| formula | space group | case | theory | remark | result | measured |
|---|---|---|---|---|---|---|
| AlMnMo | I4mm | - | PET-OMat-S (machine-learned potential) | - | B_0 193 GPa | - |
| cubic Ag2O | Pn-3m | (001) biaxial strain, ε = -1% | GGA-PBEsol | - | cell volume per atom 17.3 Å3/atom | unstrained Ag2O (Pn-3m): volume 17.98 Å³/atom (diffraction) |
| La2MgO4 | I4/mmm | - | r2SCAN+D4 | - | effective mass of electrons 0.55 mₑ | - |
| tetragonal TiPbO3 | P4mm | (100) biaxial strain, ε = +3.6% | HSE | doubtful: it includes the strain energy of another functional's geometry | strain energy per atom 6.801 meV atom⁻¹ | - |
| NbAlO4 | Pnc2 | (100) biaxial strain, ε = -1.5% | GGA-PBEsol | without LO-TO splitting | maximum zone-center phonon frequency (no LO-TO splitting) 888 cm^-1 | - |
| SnZrO4 | Cmmm | - | MACE-MPA-0 (machine-learned potential) | - | Hill shear modulus 84.89 GPa; polycrystalline Young's modulus (Hill) 220.6 GPa | - |
| Al6P5As | P-4m2 | using the Ga6P5As cell parameters | GGA-PBEsol | - | average nearest-neighbor distance 2.364 Å; avg. NN distance at the Al site (4 neighbors) 2.369 Å | - |
| Pb2ScKO6 | Amm2 | at 4 GPa | r²SCAN | - | cell length a 8.368 Å; unit-cell edge length b 5.830 Å; c-axis lattice parameter 6.029 Å; ρ_calc 6.712 g cm⁻³; average nearest-neighbor distance 2.153 Å; minimum first-shell coordination distance d_min of Pb 2.085 Å | - |